Sn2GeSi in I-42d; PBEsol+D3(BJ); calculated bandgap energy 0.00 eV
Au3Zn5Cu3 in Cm; DFT (PBEsol); calculated bandgap energy 0.00 eV
Sc4SnGeS2 in P2/m; HSE12; calculated bandgap energy 0.00 eV
MgZrSb, slab cut parallel to the (100) plane, thickness: approx. 11 Å, indexing: ordered cell, substitution: In for outermost Mg; vdW-DF3-opt2; calculated bandgap energy 0.00 eV
La2Sc, slab cut parallel to the (110) plane, film thickness ~10 Å; PBEsol+SOC; calculated bandgap energy 0.00 eV
Ta3W in P4/mmm; hybrid DFT (HSE06); calculated bandgap energy 0.00 eV
Ti2GaGe3 in Amm2, (010) surface, 10.9 Å film; DFT (r2SCAN); calculated bandgap energy 0.00 eV
VS2H in R3m; PBEsol+DMFT; calculated bandgap energy 0.86 eV
SrIn2P2 in R-3m; HSEsol; calculated bandgap energy 0.75 eV
Sc4HfNi5(110) slab in P4/mmm, 8.8-Å-thick slab; hybrid DFT (HSE06); calculated bandgap energy 0.00 eV
MnPdAu4Ni6 in Pmm2; DFT (r2SCAN); calculated bandgap energy 0.00 eV
KCN in Cc, (010) surface, 4.4 Å film; DFT (PBEsol); calculated bandgap energy 5.39 eV
Ba4Pt4Ga6SnPb in P1; DFT (PBEsol); calculated bandgap energy 0.00 eV
CsIO3 in Pmn21, (100) surface, 13.1 Å film; r²SCAN+rVV10; calculated bandgap energy 3.93 eV [measured: bulk CsIO3 (R3m): band gap 4.2 eV (powder)]
Pb2SeTe in Pmn21, (100) surface, 9.1 Å film; GW (G0W0@r²SCAN); calculated bandgap energy 1.63 eV [measured: bulk PbSe0.5Te0.5 (alloy, Fm-3m): band gap 0.3 eV (300 K, optical gap)]
TiSn2S2Te4 in C2/m; HSE06+D3(BJ); calculated bandgap energy 0.00 eV
Sc2InN3 in Cmcm, (001) surface, 6.8 Å film; hybrid DFT (HSE06); calculated bandgap energy 2.53 eV
Sr2Ca3Ir2 in P-1; DFT (r2SCAN); calculated bandgap energy 0.00 eV
LaScO2Se in Cmcm; hybrid DFT (HSE06); calculated bandgap energy 3.12 eV
BaHfAs2 in R-3m; DFT (LDA); calculated bandgap energy 0.00 eV
Mo2Fe in Fmmm; PBEsol+DMFT; calculated bandgap energy 0.00 eV
Ta2MnFe(110) slab in P4/mmm, 4.3-Å-thick slab; PBEsol+DMFT; calculated bandgap energy 0.00 eV
NaLiO2(11-20) slab in P63/mmc, 8.2-Å-thick slab; SCAN+rVV10; calculated bandgap energy 2.20 eV
YHOSe in P21/m, (110) surface, 12.5 Å film; DFT (r2SCAN); calculated bandgap energy 2.33 eV